{"formula": "Pb", "sg": "Fm-3m", "case": "at 1 GPa", "xc": "DFT-PBEsol", "volume [Å³ per atom]": 29.5, "experiment": "Pb (Fm-3m) at ambient pressure: volume = 30.32 Å³/atom (diffraction)"}
{"formula": "karrooite (magnesium dititanate)", "case": "at 6 GPa", "xc": "DFT-PBEsol", "longest distance from O to its first shell of neighbours [Å]": 2.166, "change in volume [%]": -3.245}